mTASK run on TiV₂Ru in F4̄3m finished: mean density of states in a window of roughly ±0.2 eV centred on EF = 1.066 states/eV per atom, average electron speed at the Fermi level = 4.075 10⁵ m/s
r2SCAN run on BaRh₂SnAs in I4mm, As-site Sb (SbAs), substitution level 1/5 finished: substitution energy = 0.62 eV
WC run on 3R-copper indium oxide, Cu-site Mo (MoCu), substitution level 1/7 (remark: doubtful: the moment doesn't fit the electron count, so bands are partly filled on this k-mesh) finished: total spin moment per cell = 4.603 μB, maximum atom-resolved spin moment = 3.438 μB
r2SCAN run on Mg3Zn4O7 in R3, neutral Mg vacancy, 28-atom cell, from the pure elements finished: ΔEf = 8.89 eV
r²SCAN+rVV10 run on cobalt monoboride (CoB) in I4₁/amd, (110) facet, film 5.2 angstroms in thickness finished: surface energy = 2.68 J/m2
HSE06 run on Cs₃GaP₂ in P2₁/c, Ga-site Si (SiGa) (site 1 of 2), substitution level 1/8 (remark: doubtful: it includes the strain energy of another functional's geometry) finished: substitution energy = 0.57 eV
HSE06 run on SrCuZn3 in Cmcm, (100) surface, 9.0 Å film (remark: doubtful: it includes the strain energy of another functional's geometry) finished: surface energy = 0.77 J/m2
r2SCAN run on PdNi₃N in C2/m, neutral Ni vacancy defect (VNi) (site 2 of 3), supercell of 30 atoms finished: average outward displacement of the defect's nearest neighbors = 0.095 Å, greatest distance moved by any host atom = 0.140 Å
MACE-MPA-0 (machine-learned potential) run on BaFeRhP₂ in I4̄m2 finished: G_Hill = 40.11 GPa, E_VRH = 102.5 GPa, elastic stiffness constant C11 = 163.8 GPa, elastic stiffness constant C12 = 56.18 GPa, elastic stiffness constant C13 = 52.45 GPa, elastic stiffness constant C33 = 82.43 GPa
HISS run on TaWSi₄ in C2/m, neutral Si vacancy defect (VSi) (next to 5 Si, 2 Ta and 3 W), supercell of 36 atoms finished: mean density of states in a window of roughly ±0.4 eV centred on EF = 0.243 states/eV per atom
HSE06 run on ordered In₀.₇₅Ga₀.₂₅P (100) surface in I4̄2m, film 14.4 angstroms in thickness finished: theoretical minimum direct band gap = 1.887 eV; vs expt.: In0.75Ga0.25P (P63mc): band gap 1.6 eV (nanostructure, 10 K, photoluminescence assigned to band-to-band emission)
HISS+SOC run on Ni₂GaP, (010)-oriented slab, roughly 8 angstroms thick, using the ordered phase's crystallographic axes, outermost phosphorus atoms replaced by antimony finished: mean density of states in a window of roughly ±0.2 eV centred on EF = 0.300 states/eV per atom
LDA run on ordered CdSe₀.₅Te₀.₅ (110) surface in I4̄2d, film 8.9 angstroms in thickness (remark: doubtful: it includes the strain energy of another functional's geometry) finished: surface energy = 0.37 J/m2
HISS run on Fe₄CoNi₁₁ in P4/mmm, Ni-site Pd (PdNi) (site 1 of 4), doped with 9.09% palladium (remark: doubtful: the cell isn't fully relaxed) finished: mean density of states in a window of roughly ±0.4 eV centred on EF = 0.263 states/eV per atom, spin polarization around the Fermi energy = -33.35 %, total spin moment per cell = 23.28 μB, maximum atom-resolved spin moment = 3.534 μB
rMS-RPBEl run on Ga₂B₃N₅ in Cm, neutral N vacancy defect (VN) (site 2 of 5), supercell of 30 atoms finished: total spin moment per cell = 0.999 μB, maximum atom-resolved spin moment = 0.154 μB
r2SCAN run on Fe₅CoPt₂ in I4/mmm, neutral Fe-on-Pt antisite (FePt), supercell of 32 atoms finished: mean density of states in a window of roughly ±0.4 eV centred on EF = 0.805 states/eV per atom, spin polarization around the Fermi energy = -67.92 %, total spin moment per cell = 70.38 μB, maximum atom-resolved spin moment = 2.986 μB
optB86b-vdW run on ZrPtS3Te in P3m1, neutral Zr vacancy, 24-atom cell, from the pure elements (remark: doubtful: it includes the strain energy of another functional's geometry) finished: ΔEf = 7.70 eV
HSE06 run on Ag₃PSe₄ in Pmn2₁, P-site Au (AuP), substitution level 1/4 finished: theoretical widest gap in the density of states around EF = 0.545 eV, theoretical electronic gap between occupied and empty levels = 0.146 eV
r2SCAN run on La₂Pd₅Pt₃Al₆ in Pm finished: ΔEf = -0.98 eV atom⁻¹
AM05 run on MgMnZn6 in Amm2, (010) surface, 4.1 Å film (remark: doubtful) finished: spin polarization around the Fermi energy = -1.28 %
GAM run on Hf₃Si (111) surface in Pm3̄m, film 9.7 angstroms in thickness finished: E_vac − EF = 4.03 eV
PBEsol run on YRhPtSi₂ in I4̄m2, neutral Rh vacancy defect (VRh), 25-atom supercell, elemental reference states finished: ΔEf = 1.92 eV
HSE06 run on Mn₂Co₃Al (010) surface in Cmmm, film 17.8 angstroms in thickness (remark: doubtful) finished: E_vac − EF = 4.15 eV
HSE06 run on ScGeNbO₆ in P4₂nm finished: theoretical widest gap in the density of states around EF = 3.644 eV, theoretical electronic gap between occupied and empty levels = 3.644 eV
r2SCAN run on Ba₂SrZn in P4mm finished: ΔEf = -0.08 eV atom⁻¹
PBEsol run on Ga₃PSb₂ (112̄0) surface in P3m1, film 8.3 angstroms in thickness finished: theoretical minimum direct band gap = 1.049 eV
HSEsol run on ZnHfO3 in R-3 (remark: doubtful) finished: directionally averaged hole effective mass (harmonic mean) = 1.473 mₑ
PBEsol run on Mn6CN2 in P-31m, (11-20) surface, 9.4 Å film finished: E_vac − EF = 3.85 eV
BEEF-vdW run on La₂RuZn₃ in R3̄m, neutral Ru vacancy defect (VRu), 24-atom supercell, elemental reference states (remark: doubtful: it includes the strain energy of another functional's geometry) finished: ΔEf = 1.13 eV
r2SCAN run on NbPd₂Al₃ (101) surface in P4/mmm, film 14.1 angstroms in thickness finished: surface energy = 1.89 J/m2
HSE06 run on TaMoN in P4/nmm, Mo-site Zr (ZrMo), substitution level 1/8 finished: mean density of states in a window of roughly ±0.4 eV centred on EF = 0.231 states/eV per atom
HSE06 run on SrWGaO₅ in C2/c, W-site vanadium, substitution level 1/4 (remark: doubtful: it includes the strain energy of another functional's geometry) finished: substitution energy = -4.06 eV